Calculated properties

[DFT (PBEsol)] Fe2CoNi (Amm2): net magnetization = 1.90 Bohr magnetons per atom
[hybrid DFT (HSE06)] Cr₂SbTe (P-6m2, hexagonal), ε_biax = +1.2% in the (0001) plane: net magnetization = 1.75 Bohr magnetons per atom
[DFT (r2SCAN)] fcc Ni: net magnetization = 0.70 Bohr magnetons per atom [experiment: saturation moment per atom 0.61 μB (fcc, 0 K)]
[PBE+U] Eu3AlSb3 (Cmce): net magnetization = 3.00 Bohr magnetons per atom
[PBE+U] CrFeNi4O8 (C2/m): net magnetization = 0.43 Bohr magnetons per atom
[PBE+U] B₃CGdTi (Pbam, orthorhombic): net magnetization = 0.00 Bohr magnetons per atom
[DFT (r2SCAN)] AsCuF₄ (Cmmm, orthorhombic), at p = 8 GPa: net magnetization = 0.04 Bohr magnetons per atom
[DFT (PBEsol)] F₃LiMn (R-3, rhombohedral), ε_biax = -0.5% in the (11-20) plane: net magnetization = 0.00 Bohr magnetons per atom
[r²SCAN+rVV10] C₂MgMnO₆ (R-3, rhombohedral): net magnetization = 0.50 Bohr magnetons per atom
[DFT (r2SCAN)] CsK₂Mn₂O₄ (Fddd, orthorhombic): net magnetization = 1.00 Bohr magnetons per atom
[PBE+U] CoCrO₆Sr₃ (R-3c, rhombohedral): net magnetization = 0.27 Bohr magnetons per atom
[BLYP] FeO₄Se (Cmcm, orthorhombic) (remark: not the ground state): net magnetization = 0.34 Bohr magnetons per atom
[DFT (PBEsol)] Co2FeGa (Fm-3m): net magnetization = 1.25 Bohr magnetons per atom [experiment: saturation moment per atom 1.29 μB]
[optB86b-vdW] MnFeP2O6, sheet (remark: doubtful: the smearing may have much effect on the result): net magnetization = 0.91 Bohr magnetons per atom
[optB86b-vdW] Mn3Fe3Ga2 (C2/m), +1.6% biaxial strain in the (010) plane: net magnetization = 1.23 Bohr magnetons per atom
[hybrid DFT (HSE06)] Ni₃O₆S (R3, rhombohedral), ε_biax = -0.75% in the (0001) plane (remark: not the ground state): net magnetization = 0.60 Bohr magnetons per atom
[DFT (PBE)] FeSSeZn (Cm, monoclinic), lattice fixed to that of MnZnSSe: net magnetization = 0.00 Bohr magnetons per atom
[hybrid DFT (HSE06)] MoSSe₃V (P3m1, trigonal), at p = 2 GPa: net magnetization = 0.17 Bohr magnetons per atom
[DFT (r2SCAN)] K3FeAs2O8 (C2/c): net magnetization = 0.36 Bohr magnetons per atom
[DFT (PBEsol)] CoPd (P-3m1, trigonal) (remark: not the ground state): net magnetization = 0.00 Bohr magnetons per atom [experiment: CoPd (alloy, Fm-3m): saturation moment per atom 1.165 μB (magnetic induction)]
[DFT (PBEsol)] bcc Fe: net magnetization = 2.12 Bohr magnetons per atom [experiment: saturation moment per atom 2.2 μB (bcc, 0 K)]
[DFT (PBEsol)] Cu₆FeGeS₈ (F-43m, cubic): net magnetization = 0.16 Bohr magnetons per atom
[SCAN] awaruite (FeNi₃): net magnetization = 1.33 Bohr magnetons per atom [experiment: saturation moment per atom 1.2 μB (Cu3Au type, 0 K, ordered state)]
[rSCAN] CoRu₃ (P-6m2, hexagonal), lattice fixed to that of CoCu₃: net magnetization = 0.36 Bohr magnetons per atom
[PBE+U] CrCsO₈S₂ (P321, trigonal): net magnetization = 0.00 Bohr magnetons per atom [experiment: CrCsO8S2 (P-3): saturation moment per atom 0.25 μB (powder, 1.8 K, magnetisation against field)]
[DFT (PBEsol)] Co₂MnNi (Pmm2, orthorhombic): net magnetization = 1.37 Bohr magnetons per atom
[DFT (PBEsol)] CrPSe₄, 2D form, both in-plane lattice constants changed by +3%: net magnetization = 0.50 Bohr magnetons per atom
[DFT (r2SCAN)] CuO₆Sb₂V (P2₁/c, monoclinic): net magnetization = 0.00 Bohr magnetons per atom
[WC] CoNiO₄ (R-3m, rhombohedral), -4.5% [11-20] uniaxial strain: net magnetization = 0.17 Bohr magnetons per atom
[rev-vdW-DF2] HfZr2VSe8 (P3m1), on the lattice of HfZr2VS8: net magnetization = 0.09 Bohr magnetons per atom
[hybrid DFT (HSE06)] SbSmTe (P4/nmm, tetragonal) (remark: doubtful: the run may have ended in a false, metastable or unconverged electronic or spin state): net magnetization = 1.68 Bohr magnetons per atom
[DFT (PBE)] Co₃RuSi₄ (R3, rhombohedral), (10-10) in-plane biaxial strain of +4.5%, no out-of-plane cell relaxation: net magnetization = 0.13 Bohr magnetons per atom